Simulation summary

SnTi2GeO8 [Cmmm] by r²SCAN (remark: without LO-TO splitting) → highest phonon wavenumber at q = 0 (without LO–TO splitting) 805 cm^-1
H4SnNCl3 [R3] by r2SCAN+rVV10 → calculated direct band gap 2.654 eV
Co3ScC [Pm-3m] by r²SCAN → density 7.181 g/cm³, average nearest-neighbour interatomic distance 2.047 angstrom, cell length a 3.781 angstrom, average nearest-neighbor distance at the 2-coordinate Co site 1.891 angstrom
VYO4 [Cmcm] by LDA → cell volume per atom 14.1 Å³ per atom; vs observed: VYO4 (I41/amd): volume 13.28 Å³/atom (diffraction)
W2Ti2N3 [I4/mmm] by PET-OMat-S (machine-learned potential) → elastic constant C44 127.1 GPa, ν (Hill average) 0.263, longitudinal sound speed in the polycrystalline material 6.915 km s⁻¹, transverse acoustic velocity vT in polycrystalline form 3.920 km s⁻¹, Debye temperature from elastic constants 587.5 K
CaMg3Au4 [P4/mmm] by PET-MAD-S 1.6 (machine-learned potential) → cell volume per atom 19.2 Å³ per atom
SbTe2 [C2/m] by HSE12s → calculated bandgap energy 0.00 eV
tetradymite-type Bi2Te2Se, under uniaxial strain of -1.5% in the [1-100] direction by r2SCAN+D3(BJ)-ATM → cell volume per atom 33.0 Å³ per atom
InGeS3 [P-31m] by HSE06+D3(BJ) → heat of formation -0.64 eV/atom
Ru2MoTi [Cmcm] by PET-OMat-S (machine-learned potential) → bulk modulus B0 233 GPa
GaZrSi [P-6m2] by AM05 → calculated bandgap energy 0.00 eV
MgCdZn2Se4 [Pmm2] by LDA (remark: doubtful: it includes the strain energy of another functional's geometry) → heat of formation -0.75 eV/atom
AuSbO4 [I-4] by r²SCAN (remark: doubtful: two programs disagree under PBEsol) → heat of formation -0.72 eV/atom
rutile SnO2 [P42/mnm], -1% biaxial strain parallel to (100) by TM → cell volume per atom 12.2 Å³ per atom; vs observed: unstrained SnO2 (P42/mnm): volume 11.91 Å³/atom (diffraction)
tetragonal YC2, +2% [110] uniaxial strain, lateral dimensions fixed by r²SCAN (remark: without LO-TO splitting) → highest phonon wavenumber at q = 0 (without LO–TO splitting) 1680 cm^-1
TiMoC2 [R3m] by r2SCAN+rVV10 → heat of formation -0.65 eV/atom
ZnCu2Br4 [P-42m], external pressure of 4.5 GPa by AM05 → lowest Γ-point phonon frequency excluding acoustic modes (imaginary reported as negative) 33.80 cm^-1
MgCd3S3Te [P3m1] by r²SCAN → cell volume per atom 27.0 Å³ per atom
chalcopyrite CdGeAs2 [I-42d], under uniaxial strain of +3% in the [110] direction by r²SCAN → lowest Γ-point phonon frequency excluding acoustic modes (imaginary reported as negative) 47.11 cm^-1
CaBa2Na3P2As [Amm2], using the Na3Ba2CaP2Sb cell parameters by r²SCAN (remark: without LO-TO splitting) → highest phonon wavenumber at q = 0 (without LO–TO splitting) 213 cm^-1
monoclinic Cu2GeS3 [Cc], +1.5% biaxial strain in the (010) plane by GGA-PBEsol → lowest Γ-point phonon frequency excluding acoustic modes (imaginary reported as negative) 68.13 cm^-1
MgCN2 [R-3m], +2% biaxial strain parallel to (11-20) by GGA-PBEsol (remark: doubtful: two programs disagree under PBEsol) → average lattice thermal conductivity at 300 K 19.55 W m⁻¹ K⁻¹, c-axis component of the lattice thermal conductivity tensor at 300 K 24.42 W m⁻¹ K⁻¹, mean phonon thermal conductivity κph at 300 K, excluding phonon-isotope scattering 20.15 W m⁻¹ K⁻¹
LaPt4Al3 [R-3m] by PET-OMat-S (machine-learned potential) → elastic constant C44 48.79 GPa, ν (Hill average) 0.323, longitudinal sound speed in the polycrystalline material 4.138 km s⁻¹, transverse acoustic velocity vT in polycrystalline form 2.115 km s⁻¹, Debye temperature from elastic constants 269.3 K
Mg2CaLa3 [P4/mmm] by GGA-PBEsol (remark: without LO-TO splitting) → highest phonon wavenumber at q = 0 (without LO–TO splitting) 209 cm^-1
NiB4 [R-3m], +1% biaxial strain parallel to (0001) by r²SCAN (remark: without LO-TO splitting) → highest phonon wavenumber at q = 0 (without LO–TO splitting) 960 cm^-1
KRb2CsH4 [Cmmm] by r2SCAN+D3(BJ)-ATM+SOC → cell volume per atom 26.5 Å³ per atom
SiP [R3m] by v2-sregTM → calculated bandgap energy 0.44 eV; vs observed: SiP (Cmc21): band gap 1.71 eV
rocksalt GaN, +4.5% (110) biaxial strain, out-of-plane dimension fixed by LDA → lowest Γ-point phonon frequency excluding acoustic modes (imaginary reported as negative) -151.6 cm^-1
HgSrAsI [R-3m] by HISS → calculated bandgap energy 0.00 eV
W2IrCo [I4/mmm], on the lattice of W2IrRh by GGA-PBEsol → product of resistivity and electron mean free path, averaged over directions 8.478 10⁻¹⁶ Ω m², basal-plane resistivity scaling figure of merit (ρ0λ) 8.022 10⁻¹⁶ Ω m², c-axis resistivity–mean free path product 9.568 10⁻¹⁶ Ω m²
BeZnS2 [P3m1], -3% uniaxial strain along [1-100], other dimensions held by WC → calculated direct band gap 3.062 eV
AlCaSr2 [P4/mmm] by GGA-PBEsol → Debye temperature from elastic constants 226.0 K